Calculated properties

Formula  Symmetry  System  Theory  Remark  Result  measured
FeIr$_{3}$  R$\bar{3}$m  -  DFT (r2SCAN)  -  mean atomic volume 13.8 Å3/atom  -
L10 CoFe  P4/mmm  -  DFT (r2SCAN)  -  theoretical density 8.532 g cm⁻³; mean NN distance 2.489 Å; a-axis length 2.489 Å; c-axis length 3.607 Å; mean Fe-site bond distance (CN = 12) 2.509 Å  CoFe (phase not stated): density = 8.3 g/cm³ (Permendur, nominal 50% Co)
Mg$_{2}$SeTe  R$\bar{3}$m  -  DFT (r2SCAN)  -  E$_{f}$ -1.19 eV/atom  -
CaCuB  P-6m2  -  DFT (LDA)  without LO-TO splitting  highest optical phonon frequency at Γ 436 cm⁻¹  -
NiAlAs  F$\bar{4}$3m  -  HISS  -  electronic density of states near the Fermi level (within about 0.2 eV) 0.142 states/eV per atom  -
InGa$_{3}$Al$_{2}$N$_{6}$  P3m1  -  PET-OMat-S (machine-learned potential)  -  K$_{0}$ 164 GPa  -
Sc$_{2}$Zn$_{2}$Sn  Cmmm  -  DFT (PBEsol)  -  calculated E$_{gap}$ 0.00 eV  -
Pd$_{3}$Au  Cmmm  -  DFT (PBEsol)  -  λ 0.253; mean free path of electrons at 300 K 10.15 nm  -
thortveitite (Sc$_{2}$Si$_{2}$O$_{7}$)  -  at 12 GPa  HSE06+BSE  -  E$_{b}$ (lowest direct exciton) 1.146 eV; lowest dipole-allowed exciton energy 6.185 eV; refractive index at 589 nm including excitonic effects 1.879  Sc2Si2O7 (thortveitite, C2/m) at ambient pressure: refractive index = 1.793 (single crystal, at 589 nm, middle principal value)
AuCuSc$_{2}$Te$_{4}$  I$\bar{4}$2m  -  r2SCAN+SOC  -  conduction-band effective mass 0.45 mₑ  -
BaSrPtBr  P2$_{1}$/m  on the lattice of BaSrPtI  hybrid DFT (HSE06)  -  calculated E$_{gap}$ 0.00 eV  -
2H-MoTe2  P63/mmc  -2% biaxial strain in the (0001) plane  r2SCAN+rVV10  -  softest optical mode frequency at q = 0 (negative if unstable) 23.92 cm⁻¹; average lattice thermal conductivity at 300 K 18.76 W m⁻¹ K⁻¹; 300 K lattice thermal conductivity (LTC) transverse to the c axis 26.88 W m⁻¹ K⁻¹; κ$_{ph}$ ∥ c at 300 K 2.516 W m⁻¹ K⁻¹; lattice thermal conductivity (κ$_{xx}$ + κ$_{yy}$ + κ$_{zz}$)/3 at 300 K with one isotope per element 20.03 W m⁻¹ K⁻¹  unstrained MoTe2 (P63/mmc): thermal conductivity = 2.5 W/(m K) (single crystal, along c, 300 K, TDTR), thermal conductivity = 19 W/(m K) (single crystal, in the basal plane, 300 K, beam-offset TDTR)
hexagonal close-packed Mg  -  -2.4% uniaxial strain along [11-20]  DFT (PBEsol)  -  mean atomic volume 22.3 Å3/atom  unstrained Mg (P63/mmc): volume = 23.24 Å³/atom (diffraction)
MgZn$_{4}$O$_{5}$  I4/mmm  +1.5% biaxial strain in the (100) plane  DFT (PBEsol)  without LO-TO splitting  highest optical phonon frequency at Γ 530 cm⁻¹  -
Zr2CN  Pnnm  -  PET-MAD-S 1.6 (machine-learned potential)  -  mean atomic volume 12.6 Å3/atom  -
Rb$_{2}$AgF$_{5}$  P4/mmm  -  SevenNet-l3i5 (machine-learned potential)  -  E$_{f}$ -2.01 eV/atom  -